First-principles data

With DFT (r2SCAN), we obtain for In2 Mg1 O6 Zn2 (No. 160) ((11-20) in-plane biaxial strain of -1%) an elastic strain energy of 1.430 meV per atom and an avg. in-plane stress (+ = tension) of -1.788 GPa. With BEEF-vdW, we obtain for ordered CdPbSe₀.₅Te₁.₅ (No. 156) a heat of formation of -0.38 eV atom⁻¹. With DFT (r2SCAN), we obtain for Cd2 Mg1 S2 Te1 (No. 156) ((0001) plane strained biaxially by +4.5%, remaining dimensions unchanged) a minimum optical phonon frequency ω_min at the Γ point (imaginary modes negative) of 37.13 cm^-1. Calculations on Cu2GaBTe4 (I-4) with PET-MAD-S 1.6 (machine-learned potential) yield a bulk elastic modulus of 59 GPa. Calculations on Ag1 Zn3 Zr4 (No. 123) with PET-OMat-S (machine-learned potential) yield a minimum optical phonon frequency ω_min at the Γ point (imaginary modes negative) of 64.33 cm^-1. Calculations on Cd1 Hg1 Mg4 S6 (No. 156) with MGGAC yield a conduction-band effective mass of 0.32 m0. Calculations on ZrPd2Ag (I4/mmm) with DFT-PBEsol yield a density of states within about 0.2 eV of the Fermi energy of 0.381 states/eV per atom, a mean magnitude of the group velocity on the Fermi surface of 5.313 10⁵ m/s, a modulus of rigidity (Hill average) of 69.47 GPa, an E_VRH of 183.8 GPa, a C11 of 225.6 GPa and a C12 of 142.7 GPa. Calculations on Ca2 Cu1 In4 Ni1 (No. 38) with DFT-PBEsol yield a density of states within about 0.2 eV of the Fermi energy of 0.400 states/eV per atom, a modulus of rigidity (Hill average) of 35.83 GPa, an E_VRH of 90.29 GPa, a VRH Poisson's ratio of 0.260, a polycrystalline longitudinal elastic wave velocity vl of 4.120 km s⁻¹ and a polycrystalline transverse sound velocity of 2.346 km s⁻¹. Calculations on Ag1 C2 Sn1 Ti4 (No. 187) with DFT-PBEsol yield a bulk resistivity at room temperature of 34.6 uOhm cm. Calculations on Au1 Mg2 Ni1 (No. 123) with PET-OMat-S (machine-learned potential) (remark: without LO-TO splitting) yield a maximum zone-center phonon frequency (no LO-TO splitting) of 302 cm^-1. Calculations on ordered Sc₀.₂₅In₀.₂₅Al₀.₅N (No. 10) with DFT (r2SCAN) yield a minimum first-shell distance around In of 2.250 Å and a longest In–neighbour distance in the first coordination sphere of 2.270 Å. With DFT-PBEsol, we obtain for ordered In₀.₈Al₀.₂Sb (No. 119) an atomic volume of 33.5 Å3/atom. Calculations on ordered Mg₂Sn₀.₅Si₀.₅O₄ (No. 82) with r2SCAN+D3(BJ)-ATM yield an atomic volume of 12.4 Å3/atom. Calculations on Al1 Se1 (No. 160) with RS-DDH yield a calculated bandgap of 2.02 eV. Calculations on Ag1 Ba1 Cu1 (No. 187) with hybrid DFT (HSE06) yield an atomic volume of 28.4 Å3/atom. With hybrid DFT (HSE06), we obtain for Ba2CaO3 (Immm) a heat of formation of -2.67 eV atom⁻¹. With PET-OMat-S (machine-learned potential), we obtain for K1 La1 Rb1 Te4 Y1 (No. 10) ((001) in-plane biaxial strain of +0.8%) (remark: without LO-TO splitting) a maximum zone-center phonon frequency (no LO-TO splitting) of 154 cm^-1. Calculations on Ba3 O9 Sn1 Ti2 (No. 164) with DFT-PBEsol (remark: doubtful) yield a harmonic mean of the directional hole effective masses of 1.098 m0. Calculations on Al1 Nb2 (No. 194) with DFT (r2SCAN) yield a ρ0 × λ (∥ c) of 12.81 10⁻¹⁶ Ω m². Calculations on Ba1 La1 N1 O1 (No. 8) with DFT (r2SCAN) yield a calculated bandgap of 1.24 eV. Calculations on N4 Nb1 Ti3 (No. 25) with GAM yield a magnetic moment per atom of 0.22 Bohr magnetons per atom. With v2-sregTM, we obtain for C1 Ge2 Sn1 (No. 160) ((0001) plane strained biaxially by +2%, remaining dimensions unchanged) a calculated bandgap of 0.00 eV. Calculations on In1 Sb1 (uniaxial strain ε = +1% along [110]) with DFT (r2SCAN) yield an elastic strain energy of 0.590 meV per atom and a uniaxial tensile stress (negative in compression) of 0.551 GPa. Calculations on Ge1 Se4 Sr2 (No. 40) ((001) in-plane biaxial strain of -0.75%) with hybrid DFT (HSE06) yield a calculated bandgap of 2.70 eV. When unstrained Ge1 Se4 Sr2 (Ama2) is measured, the band gap is 2.0 eV (optical).